When rhombohedral ZnNi3O4 [R-3m] is calculated with DFT (r2SCAN), the computed largest spacing between adjacent energy levels near the Fermi level is 2.143 eV and the computed energy gap between occupied and unoccupied states is 2.143 eV.
When trigonal MgZn5O6 [P3m1] is calculated with HSE06@PBE, the computed largest spacing between adjacent energy levels near the Fermi level is 2.702 eV and the computed energy gap between occupied and unoccupied states is 2.702 eV.
When the neutral oxygen self-interstitial in monoclinic ordered Sn0.5Si0.5O2 [P2_1] (24 atoms/cell) is calculated with vdW-DF, the computed largest spacing between adjacent energy levels near the Fermi level is 2.306 eV and the computed energy gap between occupied and unoccupied states is 2.306 eV.
Measurements on undoped LiMgVO4 (Cmcm) find a band gap of 3.43 eV (powder, UV-Vis diffuse reflectance). When a neutral magnesium-on-vanadium antisite defect in orthorhombic LiMgVO4 [Cmcm] (28 atoms/cell) is calculated with DFT-PBEsol, the computed largest spacing between adjacent energy levels near the Fermi level is 2.438 eV and the computed energy gap between occupied and unoccupied states is 0.000 eV.